Calculated properties

| Formula | Space group | Functional | Remark | Result | experiment |
|---|---|---|---|---|---|
| K2AlBZrO6 | R3m | RPBE | - | formation energy from the elements -2.41 eV/atom | - |
| antifluorite magnesium stannide | #225 | PBEsol | without LO-TO splitting | highest phonon wavenumber at q = 0 (without LO–TO splitting) 217 cm^-1 | highest zone-centre phonon 221 cm⁻¹ (antifluorite, ceramic, 300 K, Raman spectroscopy) |